Simulation summary

SrYZn2Ga2 in P-3m1, (11-20) surface, 6.7 Å film
functional: HISS
computed band gap: 0.0 eV

Ti4C2O in C2/m
functional: optB88-vdW
computed band gap: 0.0 eV

lithium aluminum selenide (LiAlSe2) in I-42d
functional: HSEsol
computed band gap: 3.9 eV
lab value: LiAlSe2 (Pna21): band gap = 3.6 eV (powder, optical band gap)

(11-20) CsIBr2 surface in R-3m, film thickness 16.1 Å
functional: vdW-DF3-opt1
computed band gap: 1.6 eV

(110) rock salt SnSe surface in Fm-3m, film thickness 8.4 Å
functional: HSE03
computed band gap: 1.0 eV
lab value: bulk SnSe (Pnma): band gap = 0.86 eV (300 K, indirect)

lanthanum iron tin oxide (La2FeSnO6) in R-3, (11-20) surface plane, film thickness 8.7 Å
functional: PBEsol+DMFT
remark: not the ground state; doubtful: the cell's symmetry or starting geometry may have kept it from a lower structure
computed band gap: 0.0 eV

CaZnSn in P63mc
functional: HSE06
computed band gap: 0.0 eV

ordered Ba0.25Sr0.75O2 in Pmm2
functional: AM05
computed band gap: 2.5 eV

V8Ir in I4/mmm
functional: HSEsol
computed band gap: 0.0 eV

SrCuCo2F8 in Cmmm
functional: HSE06
computed band gap: 2.8 eV

hafnium tantalum nickel silicide (HfTaNiSi2) in C2/m
functional: HSE06
computed band gap: 0.0 eV

In3PSb2 in P-3m1
functional: HISS
computed band gap: 0.0 eV

Ta-W compound Ta2W3, (001)-oriented film, film thickness ~8 Å, {100}-oriented with respect to the parent cubic axes, Mo in place of the outermost W
functional: r2SCAN
computed band gap: 0.0 eV

Ca-Sc-Zn compound CaSc2Zn9 in C2/m
functional: HSE06
computed band gap: 0.0 eV

lutetium copper oxide (LuCuO3) in Pnma
functional: HSE06
computed band gap: 1.8 eV

Y-Ni-Au compound YNiAu in P21/c
functional: rMS-RPBEl
computed band gap: 0.0 eV